According to PBEsol, Al₃C₃Sc in #194 has a volume of 11.5 Å³ per atom. In experiments on Al3C3Sc (P63/mmc), the volume is 11.68 Å³/atom (diffraction).
At the r2SCAN level, MnTe in #194 (+2% biaxial strain parallel to (112̄0)) shows a magnetic moment of 0.00 μB per atom.
At the PET-MAD-S 1.6 (machine-learned potential) level, AsIZn₂ in #166 shows an elastic constant C11 of 93.45 GPa, an elastic constant C12 of 40.82 GPa, an elastic constant C13 of 22.45 GPa, an elastic constant C33 of 92.07 GPa and an elastic constant C44 of 8.51 GPa.
At the LDA level, C₂PdRb₂ in #164 (in the K₂PdC₂ lattice) shows a bulk modulus of 58 GPa.
According to r2SCAN, Sr3Ti2SnO9 in P4/mmm has an electron effective mass of 0.67 electron masses.
At the HSE06 level, Ba₂O₆SnZr in #123 shows a theoretical band gap of 4.02 eV. When BaZr0.5Sn0.5O3 (alloy, Pm-3m) is measured, the band gap is 4.2 eV (UV-vis diffuse reflectance at room temperature).
According to non-SCC DFTB (tight binding), beta-quartz O₂Si (-1% biaxial strain parallel to (112̄0)) has an energy relative to the unstrained cell of 1.754 meV/atom and a mean in-plane stress, positive in tension of -2.158 GPa.
At the PBE level, Pb3Hg2Te5 in C2/m (+1.2% biaxial strain in the (100) plane) shows a density of states within about 0.2 eV of the Fermi level of 0.272 states/eV per atom.
At the MACE-MPA-0+D3(BJ) (machine-learned potential) level, Ba₅In₄S₇Te₄ in #44 (+2% biaxial strain parallel to (001)) shows a volume of 32.1 Å³ per atom. Measurements on unstrained Ba5In4S7Te4 (Imm2) find a volume of 31.43 Å³/atom (293 K, diffraction).
According to SevenNet-0 (machine-learned potential), CTeZr₂ in #194 has an elastic constant C44 of 72.01 GPa, a Poisson's ratio (Hill average) of 0.276, a longitudinal speed of sound in a polycrystal of 5.436 km/s, a transverse speed of sound in a polycrystal of 3.025 km/s and an elastic Debye temperature of 379.3 K.
At the B3LYP level, elpasolite Cl₆Cs₂NaSb shows a theoretical band gap of 4.36 eV.
According to PBEsol, a two-dimensional crystal of BiSbTe₃ (biaxial in-plane strain ε = +2.4%) has an ionization energy of 5.27 eV.
According to PET-OMAD-S+D3(BJ) (machine-learned potential), AlB₇N₈ in #8 has a volume of 9.3 Å³ per atom.
According to PBEsol, CsI₆RbTe in #216 (remark: without LO-TO splitting) has a highest zone-center phonon of 164 cm⁻¹.
At the rVV10 level, Se₂W in #194 (in the WS₂ lattice) (remark: without LO-TO splitting) shows a highest zone-center phonon of 312 cm⁻¹. Experiment gives unstrained Se2W (P63/mmc) a highest zone-centre phonon of 310 cm⁻¹ (resonant Raman scattering).
According to revPBE, a two-dimensional crystal of MoS₄W (+3.2% uniaxial strain along the shortest lattice vector) has an ionization energy of 5.66 eV.
At the r2SCAN level, GeSc₂SeTe₃ in #44 (-1.6% [010] uniaxial strain) shows a volume of 27.7 Å³ per atom.
At the PBE level, a two-dimensional crystal of Ga₂SeTe₂ shows a mean distance to the nearest neighbour of 2.703 Å, a height between the outermost atoms of 6.668 Å, a lattice constant a of 3.911 Å and a mean distance from the Ga site to its 6 nearest neighbours of 2.820 Å.
At the PBE+U level, BiFeO₆Zn₃ in #8 shows a volume of 13.3 Å³ per atom.
According to PBE, GeSnTe₂ in #166 has a formation energy of -0.17 eV per atom.
At the PET-OMat-S (machine-learned potential) level, N₂NbTa in #156 (under 20 GPa) shows a volume of 12.4 Å³ per atom.
According to PBEsol, O₆Si₂Sn in #5 (+3% [100] uniaxial strain) has a longest distance from O to its first shell of neighbours of 1.637 Å and a mean transverse strain of -0.788 %.
According to PBE, Li2TaNbO6 in R3 (+2.25% shear strain between [11-20] and [0001]) has a mean distance to the nearest neighbour of 1.933 Å, a shortest distance from Ta to its first shell of neighbours of 1.899 Å and a longest distance from Ta to its first shell of neighbours of 2.154 Å.
At the PBE+D3(BJ) level, S₄Se₄TaW₃ in #156 (+0.8% biaxial strain parallel to (0001)) shows a density of states within about 0.4 eV of the Fermi level of 0.193 states/eV per atom, an energy relative to the unstrained cell of 1.774 meV/atom and a mean in-plane stress, positive in tension of 2.001 GPa.